Calculated properties

Compound	Space group	Case	Theory	Remark	Result	experiment
Zr3Mo	Immm	-	r2SCAN+SOC	-	calculated band gap 0.00 eV	-
FeMn4Ge3	P4/mmm, no. 123	-	DFT-PBEsol	-	volume 11.9 Å³/atom	-
NiIn	P6/mmm, no. 191	lattice parameters set to CuIn values	DFT-PBEsol	-	net moment 0.00 μB/atom	-
Pb5Se4Te	R-3m, no. 166	(0001)-plane biaxial strain: +2%	DFT-HSE06	-	lowest optical phonon at the zone centre (negative if imaginary) -32.75 cm⁻¹	-
WO3	Pbcn	+0.5% uniaxial strain along [100]	DFT-HSE06	-	volume 13.8 Å³/atom	unstrained WO3 (P21/c): volume 13.22 Å³/atom (diffraction)
SrZn2F6	P-31m, no. 162	under uniaxial strain of +2% in the [1-100] direction, other dimensions fixed	DFT-PBEsol	without LO-TO splitting	top optical phonon 428 cm-1	-
L12 TiIr3	Pm-3m	-2% biaxial strain in the (111) plane	DFT-PBEsol	-	density of states within about 0.2 eV of the Fermi level 0.635 states/eV per atom; mean Fermi velocity 5.126 10⁵ m/s; energy relative to the unstrained cell 28.43 meV/atom; mean in-plane stress, positive in tension -17.00 GPa	-
In2Al3As2Sb3	Imm2, no. 44	-	PET-MAD-S 1.6 (machine-learned potential)	-	volume 28.9 Å³/atom	-
Ca2Sb	P4/nmm, no. 129	-	DFT-HSE06	-	energy of formation -0.86 eV/atom	-
NbTi5C3N3	P4mm	-	PET-MAD-S 1.6 (machine-learned potential)	without LO-TO splitting	top optical phonon 623 cm-1	-
AcHgO6I	P312, no. 149	+3% equibiaxial strain in (0001), other strain components zero	MACE-MPA-0 (machine-learned potential)	-	energy relative to the unstrained cell 22.18 meV/atom; mean in-plane stress, positive in tension 6.833 GPa	-
La2Rh4Zn5In	Cmmm, no. 65	-	SG4	doubtful: it includes the strain energy of another functional's geometry	energy of mixing from LaRh2Zn3 and LaRh2In3 in the P6/mmm structure 5.270 meV/atom	-
ZrZnGa2	P4/mmm	-	DFT-PBEsol	-	volume 16.2 Å³/atom	-
MoWF10	P-1	-	DFT-r2SCAN	-	calculated band gap 0.00 eV	-
RbLiCd3O4	Cm, no. 8	-	MACE-MPA-0 (machine-learned potential)	-	lowest optical phonon at the zone centre (negative if imaginary) 54.26 cm⁻¹	-
Y2Pd2CdHgGe4	C222, no. 21	-	AM05	-	density of states within about 0.4 eV of the Fermi level 0.266 states/eV per atom	-